compound, symmetry, functional, ΔHf [eV per atom], measured
Sc2Pd2Au, P4/mbm, r²SCAN, -0.85, -
MgNi4Al3, P4/mmm, r²SCAN, -0.55, -
barium bismuth aluminum telluride Ba₂BiAlTe₅, Cmc2₁, r2SCAN+rVV10, -1.20, -
Ni6InSb, Pmm2, r²SCAN, -0.09, -
NdNaSeS, R3m, r2SCAN+rVV10, -2.02, -
MgGa₁₄Sn intermetallic, Amm2, r²SCAN, 0.10, -
WP₂O₇, P2₁, r2SCAN+U, -2.33, -
francium sodium thulium chloride Fr₂NaTmCl₆, Fm-3m, r2SCAN+rVV10, -2.53, -
NaBaAsS3, P21/c, r2SCAN+rVV10, -1.32, -
trichloroethane, P2₁/c, r2SCAN+rVV10, -0.33, -
rubidium silver copper chloride Rb₃AgCu₂Cl₈, C2/m, r2SCAN+U+rVV10, -1.35, -
Nb2MoRu5B2, P4/mbm, r²SCAN, -0.42, -
yttrium technetium oxide Y₂Tc₂O₇, Fd-3m, r²SCAN, -2.75, -
Cs5AgI4, I4/mmm, r2SCAN+rVV10, -1.36, -
zirconium nickel silicide Zr₂Ni₃Si, R-3m, r²SCAN, -0.61, -
Ca3Pt4Zn7, C2/m, r²SCAN, -0.68, -
Pd₂Mg₄GeSi, P-6m2, r²SCAN, -0.43, -
strontium aluminum oxide Sr₃AlO, Pm-3m, r2SCAN+rVV10, -1.31, -
Ba₈Zn₂Ga intermetallic, C2/m, r²SCAN, -0.13, -
C₁₄H₁₂O₂S₂, P-1, r2SCAN+rVV10, -0.07, -
Y₂OSe₂, Ibam, r²SCAN, -2.75, -
Ni₂CaGeP, I4mm, r²SCAN, -0.75, -
barium magnesium phosphide BaMgP₂, Cm, r2SCAN+rVV10, -0.98, -
strontium gallium arsenide Sr₃GaAs₃, Cmce, r2SCAN+rVV10, -1.23, -
VAt₂, P-3m1, r2SCAN+rVV10, -0.58, -
Ca₂Ni₃Zn intermetallic, P6₃/mmc, r²SCAN, -0.16, -
CsCl-type IrSc, -, r²SCAN, -1.12, "formation enthalpy = -179.4 kJ/mol (powder, direct synthesis calorimetry)"
calcium platinum silver antimonide Ca₂Pt₄AgSb₃, P-4m2, r²SCAN, -0.72, -
calcium lead bromide CaPb₃Br₈, R-3m, r2SCAN+rVV10, -1.33, -
thallium indium bromide Tl₆In₃Br₁₄, P3, r2SCAN+rVV10, -0.94, -
Eu₃B₂O₆, C2/c, r²SCAN, -3.04, -
V3CrRh6, P21/m, r²SCAN, -0.36, -